Simulation summary

MS2 gives the AlN (101̄0) surface (slab thickness = 5.4 Å) an ionization potential of 5.74 eV. In the lab, AlN (P63mc) shows an ionisation energy of 9.5 eV (air-exposed epitaxial film, unchanged after sputter and anneal, synchrotron ARUPS).
r2SCAN meta-GGA predicts that ordered Ge₀.₁₂₅Si₀.₈₇₅ (space group Pm, #6) has a lattice constant a of 6.363 Å, a lattice constant b of 3.849 Å, a lattice constant c of 6.661 Å and a β of the conventional cell of 90.00 °.
DFT (PBEsol) predicts that ordered TiGe₀.₅Si₀.₅O₄ (space group C2, #5) has a static dielectric constant of 5.2.
r2SCAN meta-GGA predicts that Mg2Sb3 (space group P-3m1) has a density of states within about 0.2 eV of the Fermi level of 0.308 states/eV per atom.
PBEsol+D3(BJ) predicts that the Ge_In defect in ordered In₀.₅Al₀.₅P₀.₅As₀.₅ (space group R3m, #160) (substitution level 1/7) (remark: doubtful: it includes the strain energy of another functional's geometry) has a substitution energy of 0.87 eV.
DFT-LDA gives the ordered Cd₀.₆Zn₀.₄S₀.₆Se₀.₄ (112̄0) surface (space group R3m, #160) (slab thickness = 8.1 Å) an ionization potential of 6.15 eV.
r2SCAN meta-GGA gives CoPtPd₄Ni₂ (space group R3m, #160) a net magnetic moment of 0.57 μB per atom.
AM05 gives the Vac_Ni[0] defect in TiNi₂Al (space group Fm3̄m, #225) (32 atoms/cell) a density of states within about 0.4 eV of the Fermi level of 0.801 states/eV per atom.
HSE06@PBE predicts that the K₄PtPd (112̄0) surface (space group R3̄m, #166) (slab thickness = 5.4 Å) has an ionization potential of 2.94 eV.
MACE-MPA-0 (machine-learned potential) predicts that a neutral Mg vacancy (site 3 of 3) in MgZnO2 (space group P3m1) (48-atom cell, from the pure elements) has a formation energy of 6.72 eV.
DFT (PBEsol) predicts that ordered Hf₀.₇₅Zr₀.₂₅O₂ (space group P1, #1) has a density of 9.518 g/cm³, a mean distance to the nearest neighbour of 2.057 Å, a lattice constant a of 5.012 Å, a lattice constant b of 5.034 Å, a lattice constant c of 5.218 Å and a mean distance from Hf to its 7 nearest neighbours of 2.134 Å.
PET-MAD-S 1.6 (machine-learned potential) gives the ordered W₀.₅Mo₀.₅Si₂ (1 1 0) surface (space group C2/m, #12) (slab thickness = 11.8 Å) a surface energy of 2.34 J/m².
r2SCAN+D3(BJ) predicts that an ultrathin sheet of ordered In₀.₅Ga₀.₅Se (space group P6₃mc, #186) (layer count 1) has a calculated smallest direct gap of 2.096 eV.
DFT (PBE) predicts that a neutral B vacancy (site 2 of 5) in GaB5N5P (space group P3m1) (48-atom cell, from the pure elements) has a formation energy of 3.68 eV.
PET-OMat-S+D3(BJ) (machine-learned potential) predicts that ordered ZrPtGe₀.₅Si₀.₅ (space group R3m, #160) has a bulk modulus of 161 GPa.
DFT (PBEsol) predicts that the (001) surface of rutile TiO2 (space group P42/mnm) (8.8 Å film) has an ionization potential of 6.39 eV. Measurements on it find an ionisation energy of 7.36 eV (single crystal, (001) face, photoelectron spectroscopy).
DFT (PBEsol) predicts that the (110) surface of Rb2KScH6 (space group Fm-3m) (9.7 Å film) has an ionization potential of 4.69 eV.
HSE06 hybrid DFT predicts that a sheet of HfS2 (space group P63mc) (1 layer) has an ionization potential of 6.93 eV.
DFT (PBE) gives the cubic GaN (1 1 0) surface (slab thickness = 4.8 Å) a surface energy of 1.78 J/m².
PBE+D3(BJ) predicts that a sheet of CrBr2 (space group C2/m) (1 layer) (remark: not the ground state) has a largest spin moment on one atom of 3.481 μB.
DFT (PBE) predicts that Y₃Si₂I (space group P3̄m1, #164) (remark: doubtful: it includes the strain energy of another functional's geometry) has a formation energy of -0.90 eV per atom.
BLYP predicts that the B_C defect in Na₂PdC₂ (space group P3̄m1, #164) ((0001) biaxial strain ε_∥ = -1.2% (ordered-cell indexing), 16.7% B) (remark: doubtful) has a net spin moment of the cell of 0.239 μB and a largest spin moment on one atom of 0.052 μB.
DFT (PBEsol) gives a sheet of BSb a lattice constant a of 3.712 Å and a height between the outermost atoms of 0.000 Å.
DFT-LDA predicts that Rb2NiF6 (space group Fm-3m) has a formation energy of -2.41 eV per atom.